First-principles data

| crystal | space group | case | functional | result | measured |
|---|---|---|---|---|---|
| dhcp Al | - | - | DFT (r2SCAN) | softest optical mode frequency at q = 0 (negative if unstable) 96.55 cm^-1 | - |
| Sb2SSeTe | R3m, rhombohedral | +1.5% equibiaxial strain in (0001), other strain components zero | PBE+D3(BJ) | softest optical mode frequency at q = 0 (negative if unstable) 45.45 cm^-1 | - |
| NiSi | Pmmn, orthorhombic | uniaxial strain ∥ [001]: -1.5% | DFT (PBEsol) | softest optical mode frequency at q = 0 (negative if unstable) 183.7 cm^-1 | - |
| Al4P2BiSb | Pmm2, orthorhombic | uniaxial strain ∥ [010]: +2.4% | DFT (PBEsol) | softest optical mode frequency at q = 0 (negative if unstable) 44.76 cm^-1 | - |
| LiCaGaAs2 | P3m1 | -3.6% biaxial strain in the (0001) plane | DFT (PBEsol) | softest optical mode frequency at q = 0 (negative if unstable) 85.21 cm^-1 | - |
| In3GaP3Sb | Pmm2 | - | PET-MAD-S 1.6 (machine-learned potential) | softest optical mode frequency at q = 0 (negative if unstable) 49.72 cm^-1 | - |
| H2NiO2 | P-3m1, trigonal | - | DFT (LDA) | softest optical mode frequency at q = 0 (negative if unstable) 342.5 cm^-1 | - |
| argutite (GeO2) | - | under an applied pressure of 3 GPa | DFT (PBEsol) | softest optical mode frequency at q = 0 (negative if unstable) 146.1 cm^-1; average ε_∞ 4.343; n_∞ (orientational average) 2.084 | GeO2 (P42/mnm) at ambient pressure: electronic permittivity = 4.1 (in the basal plane); GeO2 (tetragonal, rutile, P42/mnm) at ambient pressure: refractive index = 2.05 |